{"compound": "AgZn4In", "space_group": "F-43m, no. 216", "method": "r2SCAN", "lattice parameter along the a axis [Å]": 7.321}
{"compound": "ZnIn2S4", "system": "Pb dopant on an In site (Pb_In) (4-fold site) in a sheet, site fraction 1/8", "method": "r2SCAN", "lattice parameter along the a axis [Å]": 3.859, "separation of the outermost nuclei along the surface normal [Å]": 9.742, "mean distance between the dopant and its 4 nearest neighbours [Å]": 2.741, "ΔA_atom/A_atom [%]": -0.706}
{"compound": "KC", "space_group": "I41/acd", "method": "HSE06", "lattice parameter along the a axis [Å]": 7.623, "unit cell dimension c [Å]": 14.56, "lab value": "a = 7.569, c = 14.521 Å (diffraction)"}
{"compound": "HfCl2Br2", "space_group": "P2/c", "method": "r2SCAN+D3(BJ)", "remark": "doubtful: two programs disagree under rev-vdW-DF2", "lattice parameter along the a axis [Å]": 6.299, "lattice parameter b [Å]": 7.920}